Calculated properties

When Ga2Mg2Se5 [P-3m1, no. 164] is calculated with HSEsol, the calculated smallest direct gap is 1.345 eV. When stannite ZnCu2GeTe4 (under uniaxial strain of +1.5% in the [100] direction) is calculated with HSE, the calculated smallest direct gap is 0.540 eV, the energy relative to the unstrained cell is 0.838 meV/atom and the uniaxial stress, positive in tension is 0.733 GPa. When unstrained ZnS (4H, P63mc) is measured, the band gap is 3.85 eV. We ran HSE on 4H-ZnS ([1-100], [11-20] shear strain component = +2.25%) and found that its calculated smallest direct gap is 3.369 eV. When NiCaF6 [R-3, no. 148] (under uniaxial strain of +3% in the [1-100] direction) is calculated with DD-r²SCANH, the calculated smallest direct gap is 6.769 eV. When Li2ZrO3 (C2/c) is measured, the smallest direct gap is 5.5 eV (powder, UV-vis diffuse reflectance). When Li2ZrO3 [Cmmm] is calculated with r²SCAN, the calculated smallest direct gap is 4.696 eV. When Hf2TiZrO8 [Immm, no. 71] is calculated with HSE, the calculated smallest direct gap is 4.324 eV. We ran HSE on ZnHgPb2S4 [P3m1, no. 156] and found that its calculated smallest direct gap is 1.620 eV. We ran r²SCAN0 on InGaSSe [R3m] and found that its calculated smallest direct gap is 2.353 eV. We ran GGA-PBEsol on AlAsS4 [I-4, no. 82] and found that its calculated smallest direct gap is 1.724 eV. When Ni3PtO6 [R3, no. 146] is calculated with HSE, the calculated smallest direct gap is 2.023 eV and the largest spin moment on one atom is 1.722 μB. When TaPtAl [F-43m] (-3.6% uniaxial strain along [110], other dimensions held) is calculated with HSE, the calculated smallest direct gap is 0.788 eV. We ran revTPSS on InNaRb2I4 [P2/m, no. 10] and found that its calculated smallest direct gap is 3.051 eV. When In4PAs3 [Pmm2] is calculated with r²SCAN, the calculated smallest direct gap is 0.289 eV. When Al2In3P5 (alloy, P63mc) is measured, the band gap is 2.23 eV (nanostructure, 300 K, photoluminescence). When Al2In3P5 [I-4m2, no. 119] ((001) plane strained biaxially by +1%) is calculated with TASK, the calculated smallest direct gap is 2.204 eV. We ran evGW0@PBEsol on YLiSSe [R3m, no. 160] and found that its calculated smallest direct gap is 4.225 eV. When Zn3MgSe4 [P-43m, no. 215] is calculated with DD-r²SCANH, the calculated smallest direct gap is 3.015 eV. Experimentally, AlAgSe2 (chalcopyrite, I-42d) at ambient pressure has a band gap of 2.55 eV. When chalcopyrite AlAgSe2 (external pressure of 0.5 GPa) is calculated with GGA-PBEsol, the calculated smallest direct gap is 1.099 eV. We ran DD-r²SCANH+SOC on Rb2Li2TeSe [Imma] and found that its calculated smallest direct gap is 3.928 eV. We ran DD-RSH-CAM+SOC on AlClBr2 [P1, no. 1] and found that its calculated smallest direct gap is 6.668 eV. We ran optB86b-vdW on Ru4GeSi3 [R3, no. 146] (external pressure of 2 GPa) and found that its calculated smallest direct gap is 0.284 eV. We ran MGGAC on Zn2Hg2CdS5 [R3m, no. 160] (using the MgHg2Zn2S5 cell parameters) and found that its calculated smallest direct gap is 1.548 eV. When YSbO4 [P21/c, no. 14] is calculated with HSE, the calculated smallest direct gap is 4.054 eV. When Al4P2AsSb [Pmm2, no. 25] is calculated with optB88-vdW, the calculated smallest direct gap is 0.824 eV. In the lab, InS (Pnnm) shows a smallest direct gap of 2.45 eV (single crystal, 290 K, electroreflectance). We ran rev-vdW-DF2 on InS [R-3m, no. 166] and found that its calculated smallest direct gap is 0.570 eV. When TiSc4O8 [C2/m, no. 12] ((010) plane strained biaxially by +1.5%) is calculated with rev-vdW-DF2, the calculated smallest direct gap is 2.884 eV. In experiments on unstrained SnS2 (CdI2 type, P-3m1), the smallest direct gap is 2.88 eV (single crystal, forbidden direct transitions, optical absorption). When SnS2 [Fd-3m, no. 227] (-3.6% [001] uniaxial strain, lateral dimensions fixed) is calculated with HSE, the calculated smallest direct gap is 2.025 eV, the energy relative to the unstrained cell is 7.130 meV/atom and the uniaxial stress, positive in tension is -2.753 GPa. When Zn2Cd2STe3 [Pm, no. 6] is calculated with M06-SX, the calculated smallest direct gap is 0.911 eV. When GaInZn4O7 [P63/mmc, no. 194] ((11-20) plane strained biaxially by -2.4%) is calculated with HSE, the calculated smallest direct gap is 2.822 eV. When Li2Se [Fdd2, no. 43] is calculated with RS-DDH, the calculated smallest direct gap is 4.347 eV. We ran SCAN0 on Sn5SSe3Te [R3m] (remark: doubtful) and found that its calculated smallest direct gap is 0.944 eV. We ran DD-r²SCANH on MgCaRb2As2 [P-4m2, no. 115] and found that its calculated smallest direct gap is 2.468 eV. We ran r²SCAN on smithsonite (ZnCO3) [R-3c] (at 6 GPa) and found that its calculated smallest direct gap is 5.389 eV.